Simulation summary

According to PET-MAD-S 1.6 (machine-learned potential), Nb7Co6 [#166] has a volume per atom of 14.2 Å3/atom.
According to PET-OMAD-S (machine-learned potential), strontium hydride [#225] has a volume per atom of 16.1 Å3/atom. Measurements on SrH2 (Pnma) find a volume of 14.93 Å³/atom (293 K, diffraction).
According to revPBE, ordered AlSb0.6As0.4 [#119] has a volume per atom of 28.2 Å3/atom.
At the DFT-PBEsol level, Ga3PAs2 [Imm2] shows a volume per atom of 21.8 Å3/atom.
At the DFT-PBEsol level, Li2SnWTe6 [#146] shows a volume per atom of 28.9 Å3/atom.
According to PET-OMAD-S+D3(BJ) (machine-learned potential), strontium hydride fluoride [#216] (-0.75% (001) biaxial strain) has a volume per atom of 15.4 Å3/atom.
At the DFT-PBE level, HfSnO4 [R-3m] shows a volume per atom of 11.1 Å3/atom.
At the DFT-PBEsol level, Bi2InGaO6 [#187] (at 4.5 GPa) shows a volume per atom of 13.9 Å3/atom.
According to PBE+D3(BJ), MgSn5O6 [#8] (at 5 GPa) has a volume per atom of 15.5 Å3/atom.
According to DFT (LDA), AgIn2 [#12] has a volume per atom of 20.9 Å3/atom. Experimentally, AgIn2 (I4/mcm) has a volume of 22.17 Å³/atom (diffraction).
At the DFT-r2SCAN level, ordered Ta0.5Nb0.5Al5 [#149] shows a volume per atom of 15.9 Å3/atom.
According to CHGNet 0.3.0 (machine-learned potential), Nb6AsP5 [#5] has a volume per atom of 16.4 Å3/atom.
At the GFN1-xTB (tight binding) level, 2H-tungsten diselenide [#194] (-1.5% [0001] uniaxial strain) shows a volume per atom of 18.6 Å3/atom. Experiment gives unstrained WSe2 (P63/mmc) a volume of 20.26 Å³/atom (diffraction).
According to PBE+D3(BJ), zinc oxide [#216] has a volume per atom of 12.1 Å3/atom. In experiments on ZnO (P63mc), the volume is 11.90 Å³/atom (293 K, diffraction).
According to DFT-PBEsol, HfZr2O6 [#5] has a volume per atom of 24.8 Å3/atom.
At the DFT-PBE level, tungsten carbide [#186] (+2.4% (0001) biaxial strain) shows a volume per atom of 12.5 Å3/atom. In experiments on unstrained WC (P-6m2), the volume is 10.32 Å³/atom (diffraction).